compound & space group & functional & result & measured \\
\hline
L10 FePt & - & LDA & density of states N(E) averaged over approximately E_F ± 0.2 eV 0.720 states/eV per atom; average Fermi velocity 4.607 10⁵ m/s; spin polarisation in the vicinity of the Fermi level -16.60 %; maximum atom-resolved spin moment 2.641 μ_B & ordered moment = 2.8 μB (for Fe, by neutron diffraction, on a bulk sample) \\
YLu₂F₉ & P-3m1, #164 & WC & calculated min. direct gap 7.785 eV & - \\